DFT results

| compound | space group | system | experiment | method | remark | cell volume per atom [Å³/atom] |
|---|---|---|---|---|---|---|
| ordered Ga₀.₇₅Al₀.₂₅P | Amm2 | pressure: 6 GPa | - | PBEsol | - | 19.0 |
| zincblende HgTe | - | - | volume = 33.50 Å³/atom (diffraction) | PBE | - | 36.7 |
| K2TiF6 | P-3m1 | - | volume = 14.63 Å³/atom (diffraction) | PBE | - | 15.6 |
| ordered Cd₀.₅Hg₀.₅Te | P3m1 | ε_[11̄00] = -1.2%, uniaxial | - | Stillinger-Weber (force field) | - | 33.7 |
| CuNi₂Co | P2/m | (010) in-plane biaxial strain of -2.4% | - | EAM (force field) | - | 10.9 |
| Cu12AlZnBi2 | P-6m2 | -0.8% uniaxial strain along [11-20] | - | PET-MAD-S 1.6 (machine-learned potential) | - | 13.9 |
| Fe₂BSb | P2₁ | - | - | SevenNet-l3i5 (machine-learned potential) | - | 14.0 |
| MnTiCa₂O₆ | Fm3̄m | - | - | PBEsol | not the ground state | 10.8 |
| Sn3PtSe8 | P-3m1 | +1.6% biaxial strain in the (0001) plane | - | r2SCAN+rVV10 | - | 25.4 |
| 2H-WS₂ | P6₃/mmc | - | volume = 17.68 Å³/atom (diffraction) | r2SCAN+rVV10 | - | 18.1 |
| gamma-Ag₃SI | - | - | volume = 23.27 Å³/atom (diffraction) | LDA | - | 21.3 |
| GeBiSbSe₄ | R3m | (0001) in-plane biaxial strain of +1.5% | - | LDA | - | 23.8 |